DFT results

formula & space group & case & expt. & functional & remark & result \\
\hline
trigonal TiNb2Mo3N6 & No. 156 & - & - & r²SCAN & - & DOS within ~0.4 eV of EF 0.426 states/eV per atom \\
tetragonal Sr3Fe2O5Br2 & No. 139 & uniaxial [001] strain of +1.5% & Sr3Fe2O5Br2 (I4/mmm): ordered moment 4.07 μB (for Fe, at 2 K, by neutron diffraction, on a powder) & LDA & - & DOS within ~0.4 eV of EF 0.358 states/eV per atom; spin polarisation near the Fermi level -25.99 %; maximum local spin moment 3.187 μB \\
monoclinic In3Al3As3Bi2Sb & No. 8 & - & - & MS2 & - & DOS within ~0.4 eV of EF 0.100 states/eV per atom \\
hexagonal Nb5N6 & No. 193 & - & - & AM05 & - & DOS within ~0.4 eV of EF 0.319 states/eV per atom \\
tetragonal VCoNiSi & No. 119 & pressurized to 16 GPa & - & PBE & - & DOS within ~0.4 eV of EF 0.926 states/eV per atom \\
NbWRu2O8 & P2/m & +1.6% biaxial strain in the (100) plane & - & PBEsol & - & DOS within ~0.4 eV of EF 0.615 states/eV per atom \\
rhombohedral Ru2CoNiSi8 & No. 160 & - & - & PBE & - & DOS within ~0.4 eV of EF 0.348 states/eV per atom \\
tetragonal Fe4BiP & No. 99 & - & - & revPBE & - & DOS within ~0.4 eV of EF 0.912 states/eV per atom; maximum local spin moment 2.704 μB \\
monoclinic Ti4Mo4C5 & No. 8 & ε_biax = +2% in the (010) plane, all other strains zero & - & PBE & - & DOS within ~0.4 eV of EF 0.548 states/eV per atom; ΔE vs. the undeformed cell 14.95 meV per atom; average in-plane stress (tensile positive) 9.414 GPa \\
hexagonal Sn3C2Ge & No. 186 & under biaxial strain of -0.75% in the (0001) plane & - & PBEsol & - & DOS within ~0.4 eV of EF 0.239 states/eV per atom; ΔE vs. the undeformed cell 1.543 meV per atom; average in-plane stress (tensile positive) -1.310 GPa \\
rhombohedral TaSi6C7 & No. 160 & - & - & GFN1-xTB (tight binding) & - & DOS within ~0.4 eV of EF 0.172 states/eV per atom \\
MgFe3Se4 & P-4m2 & spins ferromagnetic & - & rev-vdW-DF2 & - & DOS within ~0.4 eV of EF 0.887 states/eV per atom; spin polarisation near the Fermi level -34.64 %; maximum local spin moment 3.079 μB \\
pyrite-type RhTe2 & - & - & - & PBEsol & - & DOS within ~0.4 eV of EF 0.618 states/eV per atom \\
hexagonal ZrFe6Ge6 & No. 191 & under biaxial strain of -2.4% in the (11-20) plane & unstrained ZrFe6Ge6 (P6/mmm): ordered moment 1.96 μB (for Fe, 2 K, powder neutron diffraction) & r²SCAN & - & DOS within ~0.4 eV of EF 0.487 states/eV per atom; spin polarisation near the Fermi level -18.76 %; maximum local spin moment 2.434 μB; ΔE vs. the undeformed cell 16.96 meV per atom; average in-plane stress (tensile positive) -8.404 GPa \\
orthorhombic NbTi3O8 & No. 25 & under biaxial strain of +1.5% in the (100) plane & - & LAK & - & DOS within ~0.4 eV of EF 0.500 states/eV per atom \\
monoclinic Co3PtNi4Si4 & No. 6 & +3.6% [010]/[100] shear strain & - & PBE & - & DOS within ~0.4 eV of EF 0.627 states/eV per atom; ΔE vs. the undeformed cell 4.665 meV per atom; shear stress 3.657 GPa \\
monoclinic Si8GeCSn6 & No. 8 & - & - & PBE & - & DOS within ~0.4 eV of EF 0.214 states/eV per atom \\
monoclinic Co2Ni2SiGe & No. 6 & uniaxial [001] strain of +0.75% & - & SCAN & - & DOS within ~0.4 eV of EF 0.701 states/eV per atom \\
cubic Si3As4 & No. 227 & - & - & MS2 & doubtful & DOS within ~0.4 eV of EF 0.357 states/eV per atom \\
orthorhombic VSeO5 & No. 62 & using the SnSeO5 cell parameters & - & WC & doubtful & DOS within ~0.4 eV of EF 0.249 states/eV per atom; spin polarisation near the Fermi level 93.85 % \\
orthorhombic TaNb5N6 & No. 44 & uniaxial [001] strain of -1% & - & r²SCAN & - & DOS within ~0.4 eV of EF 0.115 states/eV per atom; ΔE vs. the undeformed cell 2.025 meV per atom; uniaxial stress σ (positive in tension) -5.468 GPa \\
bcc Sb & - & - & - & LDA & doubtful & DOS within ~0.4 eV of EF 0.603 states/eV per atom \\
orthorhombic CoGe2 & No. 64 & - & - & LDA & - & DOS within ~0.4 eV of EF 0.458 states/eV per atom \\
hexagonal MgRh6P4 & No. 187 & - & - & SCAN & - & DOS within ~0.4 eV of EF 0.418 states/eV per atom \\